First-principles data

Compound  Space group  Functional  V/N [Å3/atom]  experimental value
tetragonal Al4ZnNi  I41/amd  r2SCAN meta-GGA  16.0  -
rhombohedral Mn3Li2I8  R-3m  r²SCAN+rVV10  33.2  -
tetragonal ZrZn16Si7O32  I-4  r²SCANh  11.5  -
tetragonal Ga5CuSe8  P-42m  r2SCAN meta-GGA  23.9  -
Sc2Ti3Si4  P21/c  r²SCAN+rVV10  16.3  -
hexagonal Ni12Ce2P7  P-6  r2SCAN meta-GGA  12.5  -
monoclinic Ga2Cu2SeS3  C2  r²SCAN+rVV10  19.1  -
Sr5SeS4  I4/mmm  r2SCAN meta-GGA  28.3  -
Gd3CdO  Pm-3m  r2SCAN meta-GGA  22.7  -
orthorhombic Mg5Se4S  Immm  HSE06 hybrid DFT  19.9  -
orthorhombic ZnErRbTe3  Cmcm  r²SCAN+rVV10  33.5  -
BaSrSiS4  P21/c  r2SCAN meta-GGA  25.2  -
hexagonal cadmium telluride  -  r²SCAN+rVV10  34.7  CdTe (F-43m): volume = 34.01 Å³/atom (diffraction)
SrCu3As2  C2/m  r²SCAN+rVV10  17.6  -
tetragonal strontium bismuth tantalate  -  r2SCAN meta-GGA  13.4  volume = 13.85 Å³/atom (diffraction)
tetragonal Sc4Si2N  I4/mmm  r2SCAN meta-GGA  18.0  -
3R-molybdenum diselenide  -  r²SCAN+rVV10  20.7  -
rhombohedral BiLuTe3  R3m  r²SCAN+rVV10  33.6  -
ZnHf6N4  Cmcm  r2SCAN meta-GGA  13.6  -
alpha-Ga2O3  R-3c  HSE06 hybrid DFT  9.6  Ga2O3 (C2/m): volume = 10.44 Å³/atom (273 K, diffraction)
tetragonal BeCd3S4  I-42m  r2SCAN meta-GGA  22.0  -
rhombohedral GaBiTe2  R-3m  r²SCAN+rVV10  30.3  -
orthorhombic FeMnCa2O5  Pnma  r²SCAN+U  12.3  -
Li2Co3NbO8  P63mc  r²SCAN+rVV10  9.2  -
ZrTe  P-6m2  r2SCAN meta-GGA  24.3  volume = 23.68 Å³/atom (diffraction)
BaRh  P-3m1  r2SCAN meta-GGA  38.5  -
monoclinic nickel diphosphide  C2/c  r2SCAN meta-GGA  14.7  volume = 14.59 Å³/atom (diffraction)
orthorhombic Bi2Cs2O5  Imma  r2SCAN meta-GGA  19.0  -
hexagonal CoCaOTe  P63mc  r²SCAN+rVV10  20.3  -
Ba3CaPb2O8  Pm  r2SCAN meta-GGA  17.0  -
tetragonal MoZr2Si2  P4/mbm  r2SCAN meta-GGA  17.1  -
monoclinic Nb3Te4S2  C2/m  r²SCAN+D4  25.1  -